When Ba$_{4}$SbTe$_{2}$I (No. 139) (lattice parameters set to Ba$_{4}$SbTe$_{2}$Br values) is calculated with HSE06, the theoretical E$_{g}$^dir is 1.173 eV.
When TiMnRhSn (No. 216) is calculated with LDA, the heat of formation is -0.49 eV/atom.
When PtBr$_{2}$ClI (No. 12) is calculated with HSE06+D3(BJ), the theoretical energy band gap is 1.13 eV.
When SrZn$_{2}$O$_{3}$ (No. 71) is calculated with PBEsol, the S-wave velocity of the polycrystalline material is 3.079 km s⁻¹ and the Debye temperature derived from elastic moduli is 445.4 K.
When Cd$_{2}$SnGeAs$_{4}$ (No. 121) is calculated with HSE06, the density of states within about 0.2 eV of the Fermi energy is 0.017 states/eV per atom.
When CsPSSe$_{2}$ (No. 71) (uniaxial [100] strain of +0.8%) is calculated with r²SCAN+SOC, the cell volume per atom is 34.3 A^3/atom.
When CaAu2GeS4 (I222) is calculated with TASK, the effective mass of electrons is 0.39 m_e.
When Ga$_{3}$B$_{4}$P$_{7}$ (No. 119) is calculated with r²SCAN, the effective mass of electrons is 0.35 m_e.
When CsRb$_{3}$Cu$_{2}$O$_{4}$ (No. 38) is calculated with PBEsol+U, the net magnetization is 0.20 μB per atom.
In experiments on Mg3V2O8 (Cmce), a = 6.061, b = 11.44, c = 8.312 Å (powder XRD, on the paper's own axes). In experiments on unstrained Mg3V2O8 (orthorhombic, Cmce), the density is 3.473 g/cm³ (calculated crystallographic density). When Mg3V2O8 (Cmce) (+0.5% biaxial strain in the (100) plane) is calculated with r²SCAN, the a is 6.011 Å, the cell length b is 11.50 Å, the c-axis lattice parameter is 8.331 Å, the mass per unit volume is 3.493 g/cm^3, the mean nearest-neighbour (NN) spacing is 1.791 Å and the shortest O–neighbor distance in the first coordination shell is 1.695 Å.
We ran PET-OMAD-S (machine-learned potential) on Cs$_{2}$HgGeSe$_{4}$ (No. 121) (uniaxial [110] strain of -1.2%) and found that its E$_{strained}$ − E$_{unstrained}$ is 0.210 meV atom⁻¹ and its axial stress under uniaxial loading (tensile positive) is -0.181 GPa.
We ran SCAN+rVV10 on BaBi$_{2}$ZrO$_{6}$ (No. 148) and found that its effective mass of electrons is 0.62 m_e.
When Ag$_{5}$Sn$_{2}$ (No. 123) is calculated with r²SCAN, the mass per unit volume is 9.014 g/cm^3, the mean nearest-neighbour (NN) spacing is 2.875 Å, the a is 4.266 Å, the c-axis lattice parameter is 7.864 Å and the mean distance between the Ag site and its first-shell neighbors is 2.964 Å.
In experiments on CrCo2Al (L2_1, Fm-3m), the saturation moment per atom is 0.375 μB (polycrystal, annealed 1200 K, 24 h). When CrCo$_{2}$Al (No. 139) is calculated with r²SCAN+rVV10, the net magnetization is 0.75 μB per atom.
We ran MACE-MPA-0 (machine-learned potential) on TaCoRh$_{2}$ (No. 123) and found that its cell volume per atom is 14.0 A^3/atom.
When K$_{2}$CaSnS$_{4}$ (No. 10) is calculated with r²SCAN+D3(BJ)-ATM, the heat of formation is -1.47 eV/atom.
We ran r²SCAN+D3(BJ) on Ca$_{4}$AsS$_{2}$Cl (No. 139) and found that its cell volume per atom is 23.9 A^3/atom.
We ran MS2 on SnSi$_{3}$O$_{8}$ (No. 10) and found that its theoretical E$_{g}$^dir is 3.637 eV.
When CrB-type CaSi (uniaxial [100] strain of -1%) is calculated with HSE06, the frequency of the lowest Γ-point optical mode (negative values denote imaginary frequencies) is 145.8 cm-1.
When GaAl3N3P (Amm2) (at 1.5 GPa) is calculated with HSE12s, the cell volume per atom is 12.5 A^3/atom.
We ran r²SCAN on TiAg (Pmma) and found that its net magnetization is 0.65 μB per atom.
When In$_{5}$N$_{4}$As (No. 44) is calculated with HSE06, the theoretical energy band gap is 0.00 eV.
When ScAlN$_{2}$ (No. 156) (at a pressure of 10 GPa) is calculated with r²SCAN (remark: without LO-TO splitting), the highest-frequency Γ mode without LO–TO splitting is 729 cm-1.
We ran PBEsol on Rb$_{2}$LaBiTe$_{3}$S (No. 6) and found that its heat of formation is -1.09 eV/atom.